DFT results

crystal  space group  case  experiment  method  remark  cell volume per atom [Å³ per atom]
hafnium tantalum carbide HfTaC$_2$  R$\bar{3}$m  -  -  PBEsol  -  12
simple cubic Ge  Pm$\bar{3}$m  -  Ge (Fd-3m): volume 22.64 Å³/atom (298 K, diffraction)  r2SCAN  -  19
sodium magnesium antimonide NaMgSb  P4/nmm  -  volume 27.57 Å³/atom (diffraction)  AM05  -  27
Sn$_3$Ge$_2$SiN$_8$  Pm  +2% (001) biaxial strain  -  r2SCAN  -  14
tin sulfide SnS  Imm2  -2.4% (010) biaxial strain  unstrained SnS (Pnma): volume 24.54 Å³/atom (diffraction)  optB88-vdW  -  25
sodium platinum oxide Na$_2$PtO$_2$  Immm  -  volume 13.71 Å³/atom (diffraction)  PET-OMAD-S (machine-learned potential)  -  14
antifluorite Li$_2$O  -  +2.4% (001) biaxial strain  unstrained Li2O (Fm-3m): volume 8.23 Å³/atom (diffraction)  rigid-ion Morse (force field)  -  8
Hf-Cu-Sn compound Hf$_5$CuSn$_3$  P6$_3$/mcm  -  -  PET-OMat-S (machine-learned potential)  -  21
InBNP  Cm  -  -  PET-MAD-S 1.6 (machine-learned potential)  -  13
GeSb$_2$S$_2$Te$_2$  R3m  at 6 GPa  -  LDA  -  23
niobium tungsten chromium nitride NbWCrN$_3$  P3m1  -  -  PBEsol  not the ground state; doubtful  10
Sr2ZrSnO6  Pmm2  -  -  PBEsol  -  14